{"formula": "YSc₄N₅", "sg": "Immm", "case": "biaxially strained by -1.6% in the (001) plane", "xc": "r2SCAN", "V/N [Å3/atom]": 12}
{"formula": "CuBiS2", "sg": "Pnma", "xc": "PBE+D3(BJ)", "V/N [Å3/atom]": 21, "experimental value": "volume 21.81 Å³/atom (diffraction)"}
{"formula": "SrAl2HfO6", "sg": "Imm2", "xc": "MACE-MPA-0 (machine-learned potential)", "V/N [Å3/atom]": 11}
{"formula": "3C-carborundum", "sg": "F4̄3m", "xc": "LDA", "V/N [Å3/atom]": 10, "experimental value": "volume 10.35 Å³/atom (diffraction)"}
{"formula": "W2MoN3", "sg": "P3m1", "case": "+2% biaxial strain in the (0001) plane", "xc": "PBE", "V/N [Å3/atom]": 12}
{"formula": "ordered Zr₀.₂₅Ti₀.₇₅Si₂", "sg": "Amm2", "case": "ε_[100] = -1.5%, uniaxial", "xc": "r2SCAN", "V/N [Å3/atom]": 15}
{"formula": "InAl2P3", "sg": "P3m1", "xc": "r2SCAN", "V/N [Å3/atom]": 22}
{"formula": "tungsten(IV) sulfide", "sg": "P6₃/mmc", "case": "biaxially strained by +1.2% in the (0001) plane", "xc": "GFN1-xTB (tight binding)", "V/N [Å3/atom]": 17, "experimental value": "unstrained WS2 (P63/mmc): volume 17.68 Å³/atom (diffraction)"}
{"formula": "Al4PAs2Sb", "sg": "Cm", "xc": "r2SCAN", "V/N [Å3/atom]": 24}
{"formula": "GdScSb₄", "sg": "Amm2", "xc": "PBE", "V/N [Å3/atom]": 26}
{"formula": "Fe₂CoNi", "sg": "P4/mmm", "case": "ε_[100] = -0.75%, uniaxial", "xc": "MEAM (force field)", "V/N [Å3/atom]": 11}
{"formula": "SrBi₂Fe₂O₇", "sg": "R32", "xc": "PBE+U", "V/N [Å3/atom]": 19}